Computed values

crystal & space group & case & functional & volume [Å³/atom] & experiment \\
\hline
HgI2-type ZnCl₂ & - & - & r2SCAN & 25 & ZnCl2 (P21/c): volume 25.33 Å³/atom (diffraction) \\
Rb2Mn7Se8 & C2 & - & r2SCAN+rVV10 & 29 & - \\
Tl2Ca2O5 & Cmcm & no spin & r2SCAN & 14 & - \\
Ba2Fe2O5 & C2 & - & r2SCAN & 16 & - \\
SrAuSb & P6₃/mmc & - & r2SCAN & 28 & volume 27.40 Å³/atom (diffraction) \\
KSiH3 & Pnma & - & r2SCAN+rVV10 & 15 & volume 16.26 Å³/atom (diffraction) \\
La₅CAs₃ & P6₃/mcm & without spin polarization & r2SCAN & 26 & - \\
NbVF₆ & Fm3̄m & - & r2SCAN+U & 16 & - \\
Tl₂Al₄Te₉ & C2/m & - & r2SCAN+rVV10 & 32 & - \\
Pb₃Mo₂F₁₂ & R3 & - & PBEsol & 16 & - \\
BeO & P4₂/mnm & - & r2SCAN0 & 7 & volume 6.97 Å³/atom (diffraction) \\
Zr₅C₄O & C2/m & - & r2SCAN & 13 & - \\
defect chalcopyrite CdGa₂S₄ & - & - & r2SCANh & 23 & volume 22.37 Å³/atom (diffraction) \\
Na2PdTe & Fm-3m & no spin & r2SCAN+rVV10 & 22 & - \\
LaBiIrO₆ & P1̄ & - & r2SCAN & 14 & - \\
LuPt & Fm3̄m & - & r2SCAN & 22 & - \\
RePN4 & R-3m & - & r2SCAN+rVV10 & 17 & - \\
MgZr₂H₆ & R3̄m & - & PBE & 9 & - \\
LiVSiO₄ & Cmcm & - & r2SCAN+U & 10 & - \\
Sr7Ni2O12 & R32 & - & r2SCAN+U & 14 & - \\
LuScO₃ & R3c & - & r2SCAN & 13 & - \\
KGdBe₂Ge₂ & P3̄m1 & - & r2SCAN & 21 & - \\
LiCo₄GaSe₆ & P6₃ & - & r2SCAN & 22 & - \\
Ag2HgGeTe4 & I-4 & - & r2SCAN+rVV10 & 32 & - \\